First-principles data

We ran DFT-LDA on Al2PAs [R3m] (remark: without LO-TO splitting) and found that its highest Γ-point phonon frequency is 427 cm^-1. We ran DFT (PBEsol) on Al2PSb [P3m1] (remark: without LO-TO splitting) and found that its highest Γ-point phonon frequency is 411 cm^-1. When BiSbTe3 [R3m] ((0001) plane strained biaxially by -2.25%) is calculated with CHGNet 0.3.0+D3(BJ) (machine-learned potential) (remark: without LO-TO splitting), the highest Γ-point phonon frequency is 130 cm^-1. When unstrained BiSbTe3 (alloy, R-3m) is measured, the highest zone-centre phonon is 155.5 cm⁻¹ (Raman). We ran Stillinger-Weber (force field) on HgTe [F-43m] (remark: without LO-TO splitting) and found that its highest Γ-point phonon frequency is 171 cm^-1. As measured, HgTe (zinc blende, F-43m) has a highest zone-centre phonon of 116 cm⁻¹ (film, 1.5 K, resonant Raman scattering). When HfPtS4 [P2/m] ((100) plane strained biaxially by +2%) is calculated with PBE+D3(BJ) (remark: without LO-TO splitting), the highest Γ-point phonon frequency is 338 cm^-1. When Zn2SeS [P3m1] (uniaxially strained by +2% along [11-20]) is calculated with DFT (PBEsol) (remark: without LO-TO splitting), the highest Γ-point phonon frequency is 328 cm^-1. When WRuO4 [Pmmm] is calculated with CHGNet 0.3.0 (machine-learned potential) (remark: doubtful: it relaxed to a cell whose proportions differ from the given one's by over 8%; without LO-TO splitting), the highest Γ-point phonon frequency is 555 cm^-1. When HgMg3S2Se2 [P3m1] is calculated with DFT (PBEsol) (remark: without LO-TO splitting), the highest Γ-point phonon frequency is 361 cm^-1. We ran PET-OMat-S (machine-learned potential) on FeCoSi4 [R-3m] (remark: without LO-TO splitting) and found that its highest Γ-point phonon frequency is 333 cm^-1. When La2BiScO6 [P4/mmm] is calculated with PET-OMat-S (machine-learned potential) (remark: without LO-TO splitting), the highest Γ-point phonon frequency is 651 cm^-1. We ran SevenNet-l3i5 (machine-learned potential) on In2AsSb [P3m1] ((0001) plane strained biaxially by +1%) (remark: without LO-TO splitting) and found that its highest Γ-point phonon frequency is 196 cm^-1. We ran DFT (PBE) on GaTa [Cmmm] (-1.5% uniaxial strain along [010]) (remark: without LO-TO splitting) and found that its highest Γ-point phonon frequency is 224 cm^-1. We ran DFT-LDA on BN [Fmm2] (+2.4% (010) biaxial strain, out-of-plane dimension fixed) (remark: without LO-TO splitting) and found that its highest Γ-point phonon frequency is 1285 cm^-1. Experiment gives unstrained BN (hexagonal, P63/mmc) a highest zone-centre phonon of 1370 cm⁻¹ (Lorentz oscillator parameters from literature infrared data). We ran DFT (PBEsol) on CdMnSe2 [P3m1] (remark: not the ground state; without LO-TO splitting) and found that its highest Γ-point phonon frequency is 213 cm^-1. When Sc3SbSeTe5 [Cm] is calculated with PET-OMAD-S (machine-learned potential) (remark: without LO-TO splitting), the highest Γ-point phonon frequency is 252 cm^-1. When ScGaAlN3 [I4mm] ((001) plane strained biaxially by -3%) is calculated with DFT (PBEsol) (remark: without LO-TO splitting), the highest Γ-point phonon frequency is 685 cm^-1. We ran r2SCAN+D3(BJ)-ATM on alpha-SnO [P4/nmm] ((001) plane strained biaxially by +1.5%) (remark: without LO-TO splitting) and found that its highest Γ-point phonon frequency is 450 cm^-1. We ran DFT (PBE) on an ultrathin sheet of WMoTe4 (biaxially strained in plane by -1.6%) (remark: without LO-TO splitting) and found that its highest Γ-point phonon frequency is 281 cm^-1. When B4N3P [Pmm2] is calculated with GFN1-xTB (tight binding) (remark: without LO-TO splitting), the highest Γ-point phonon frequency is 1496 cm^-1. We ran MACE-MPA-0 (machine-learned potential) on V6PtPd [Pm-3] (remark: without LO-TO splitting) and found that its highest Γ-point phonon frequency is 203 cm^-1. When Mo2S2SeTe [P3m1] is calculated with r2SCAN+rVV10 (remark: without LO-TO splitting), the highest Γ-point phonon frequency is 435 cm^-1. When Cd4Zn2S5Te [P3m1] (pressure: 0.5 GPa) is calculated with DFT (PBE) (remark: without LO-TO splitting), the highest Γ-point phonon frequency is 314 cm^-1. When Al2Cu [P-3m1] (uniaxially strained by +1% along [1-100]) is calculated with DFT (PBEsol) (remark: without LO-TO splitting), the highest Γ-point phonon frequency is 347 cm^-1. When α-Zr [P6_3/mmc] (uniaxially strained by +0.5% along [0001]) is calculated with EAM (force field) (remark: without LO-TO splitting), the highest Γ-point phonon frequency is 181 cm^-1.